DFT results

According to WC, Rb2AuH5 (I4mm, no. 107) (+3.6% (001) biaxial strain) has an energy relative to the unstrained structure of 3.959 meV atom⁻¹ and a mean in-plane stress σ∥ (positive = tensile) of 0.902 GPa.
According to DFT-PBEsol, TaNbMo2C2 (P3m1) has a volume of 13.0 Å³ per atom.
According to DFT-PBEsol, TiPH (F-43m, no. 216) has a volume of 13.7 Å³ per atom.
At the DFT (r2SCAN) level, SiO2 (C2/m) shows a volumetric mass density of 4.080 g/cm3, an average nearest-neighbor distance of 1.767 Å, a unit cell dimension a of 12.87 Å, a lattice parameter b of 2.670 Å, a unit-cell edge length c of 4.275 Å and a β (conventional cell) of 92.49 degrees. When SiO2 (α) is measured, the density is 2.6 g/cm³.
At the DFT (r2SCAN) level, BaGa3Cd (I4mm) shows a heat of formation of -0.42 eV/atom.
At the mBEEF level, Au6MgAl (Fm-3m, no. 225) shows a volume of 16.4 Å³ per atom.
According to MS1, Si2CSn (Fmm2, no. 42) (+2.4% (001) biaxial strain) has an energy relative to the unstrained structure of 13.52 meV atom⁻¹ and a mean in-plane stress σ∥ (positive = tensile) of 4.861 GPa.
At the DFT (r2SCAN) level, SrAg3Ga2 (P6/mmm, no. 191) shows a DOS within ~0.4 eV of EF of 0.412 states/eV per atom.
At the DFT-PBEsol level, In3GaAl3Sb7 (R3m, no. 160) shows a lowest zone-centre optic mode frequency (negative when imaginary) of 22.30 cm-1, an isotropic average of the lattice thermal conductivity tensor at 300 K of 9.071 W m-1 K-1, an in-plane (⊥ c) lattice thermal conductivity at 300 K of 10.58 W m-1 K-1, a κph ∥ c at 300 K of 6.048 W m-1 K-1 and a mean κ_lat of the monoisotopic crystal at T = 300 K of 9.152 W m-1 K-1.
According to MS-B86bl, Ca2BN2Cl (R-3m) has a volume of 18.5 Å³ per atom. In experiments on Ca2BN2Cl (Pnma), the volume is 16.94 Å³/atom (diffraction).
At the DFT-PBEsol level, ordered Hf0.5Ti0.5Se2 (P2/m, no. 10) (remark: doubtful: it includes the strain energy of another functional's geometry) shows a heat of formation of -1.24 eV/atom.
At the DFT-PBEsol level, Y2AgAl7 (P-4m2, no. 115) shows a room-temperature resistivity of 43.1 μΩ cm.
According to DFT-PBEsol, Al2B6N5P3 (P3m1, no. 156) (-4.5% (0001) biaxial strain) has a volume of 8.6 Å³ per atom.
At the DFT-PBEsol level, HfW3 (P4/mmm, no. 123) shows a (ρλ)_avg over directions of 6.442 10⁻¹⁶ Ω m², a bulk resistivity × MFP, basal plane of 6.185 10⁻¹⁶ Ω m², a ρλ along the c-axis of 7.026 10⁻¹⁶ Ω m², a Poisson's ratio (Hill) of 0.357, a polycrystalline P-wave velocity of 4.423 km/s and a transverse acoustic velocity vT in polycrystalline form of 2.087 km/s.
At the vdW-DF-cx level, MgMnNi4Au2N2 (I4/mmm, no. 139) (-1% (100) biaxial strain) (remark: not the ground state) shows a DOS within ~0.2 eV of EF of 0.545 states/eV per atom, a spin polarisation of the electronic states near the Fermi level of -3.94 % and a largest on-site spin moment of 3.091 μ_B.
According to r2SCAN+D3(BJ)-ATM, Y3Ir2Pd (P4/mmm, no. 123) (remark: doubtful) has a DOS within ~0.2 eV of EF of 0.448 states/eV per atom.